tetragonal Cr2LaO8Y [#119] by r2SCAN+U → average volume per atom 14.1 A^3/atom
tetragonal GeIn4S3 [#139] by r2SCAN → average volume per atom 22.1 A^3/atom
Dion–Jacobson layered perovskite rubidium calcium niobate by r2SCAN → average volume per atom 14.4 A^3/atom [measured: volume 13.88 Å³/atom (298 K, diffraction)]
monoclinic AlO6Ta2 [#14] by r2SCANh → average volume per atom 10.7 A^3/atom
Cu2CdSiS4 [Pmn21] by r2SCAN → average volume per atom 19.1 A^3/atom [measured: volume 19.24 Å³/atom (diffraction)]
orthorhombic CaO6SrTi2 [#26] by HSE06 → average volume per atom 11.5 A^3/atom
monoclinic Ba2S8Zr3 [#12] by r2SCAN → average volume per atom 27.8 A^3/atom
Ni2Mn3O8 [C2/m] by r2SCAN+U → average volume per atom 10.0 A^3/atom
monoclinic Ag3InO8P2 [#12] by r2SCAN+rVV10 → average volume per atom 12.4 A^3/atom
BaZnSbH [P4/nmm] by r2SCAN+rVV10 → average volume per atom 23.3 A^3/atom
cubic ReTiW2 [#216] by r2SCAN → average volume per atom 15.4 A^3/atom
wurtzite aluminum antimonide by r2SCAN+rVV10 → average volume per atom 29.2 A^3/atom [measured: AlSb (F-43m): volume 28.86 Å³/atom (diffraction)]
NbSiSb [P4/nmm] by r2SCAN → average volume per atom 18.3 A^3/atom
monoclinic Ag2RuSc8 [#12] by r2SCAN → average volume per atom 21.6 A^3/atom
orthorhombic Ir5Y6 [#71] by r2SCAN+rVV10 → average volume per atom 21.3 A^3/atom
LiCa2Nb3O10 [P21/c] by r2SCAN → average volume per atom 12.7 A^3/atom
rhombohedral Ca2Na5 [#166] by PBEsol → average volume per atom 38.2 A^3/atom
hexagonal antiperovskite Ba3BiN by r2SCAN → average volume per atom 34.4 A^3/atom
rhombohedral Mn6O12Sb [#148] by r2SCAN → average volume per atom 10.4 A^3/atom
Ba2La2O5 [Pnma] by HSE06 → average volume per atom 20.7 A^3/atom
orthorhombic Ca3H2Mg [#63] by r2SCAN → average volume per atom 24.4 A^3/atom
trigonal Cu2GeS4Sr [#154] by r2SCAN+rVV10 → average volume per atom 20.4 A^3/atom [measured: Cu2GeS4Sr (P32): volume 20.81 Å³/atom (diffraction)]
Ca2Sn3O8 [C2/m] by r2SCAN → average volume per atom 13.9 A^3/atom
half-Heusler BiErNi [#216] by HSE06 → average volume per atom 21.7 A^3/atom
orthorhombic Ba2PdZn [#38] by r2SCAN+rVV10 → average volume per atom 32.8 A^3/atom
orthorhombic CdCsSe3Sm [#63] by r2SCAN → average volume per atom 32.9 A^3/atom [measured: volume 31.66 Å³/atom (153 K, diffraction)]
rhombohedral cadmium cyanamide [#166] by optB86b-vdW → average volume per atom 13.2 A^3/atom [measured: volume 13.10 Å³/atom (diffraction)]
trigonal Ba2NiO6Os [#164] by r2SCAN → average volume per atom 13.3 A^3/atom [measured: volume 13.36 Å³/atom (diffraction)]
rhombohedral CsPt2S3 [#166] by HSE06 → average volume per atom 26.1 A^3/atom
Fe2WO6 [P42/mnm] by r2SCAN+U → average volume per atom 10.7 A^3/atom [measured: Fe2WO6 (Pbcn): volume 10.59 Å³/atom (diffraction)]
monoclinic RuSc5 [#12] by r2SCAN → average volume per atom 22.2 A^3/atom
tetragonal Al2GaTi [#123] by r2SCAN → average volume per atom 15.3 A^3/atom